BiCuOSe (P4/nmm) was studied in PBEsol, where its bulk modulus equals 88 GPa. In experiments on it, the bulk modulus is 83 GPa (powder, synchrotron XRD in diamond anvil cell). L21 Ni2NbGa was studied in optB86b-vdW, where its lattice constant a equals 5.950 Å. When it is measured, a = 5.956 Å (experimental value quoted from Waki et al.). KNb3O8 (Cmcm) was studied in vdW-DF2, where its formation energy equals -2.98 eV/atom. Within r2SCANh, CsIO3 (R3m) (single point on the r2SCAN geometry) is found to have a calculated band gap of 4.20 eV. Experiment gives it a band gap of 4.2 eV (powder). Bi12GeO20 (I23) was studied in HSE06, where its lattice constant a equals 10.209 Å. In experiments on it, a = 10.146 Å (cubic, 298 K). Within optB88-vdW, Rb4Ge(P2S6)2 (C2/c) is found to have a lattice constant a of 12.176 Å, a lattice constant b of 7.990 Å, a lattice constant c of 23.677 Å and a cell angle β of 99.92 degrees. Within PBE, Mn2ZnAs2 (P-3m1) is found to have a volume of 18.1 Å³/atom. When Mn2ZnAs2 (P-3m1) is measured, the volume is 19.13 Å³/atom (diffraction). beta-NbPt3 was studied in r2SCAN+rVV10, corrected for spin-orbit coupling, where its formation energy equals -0.70 eV/atom.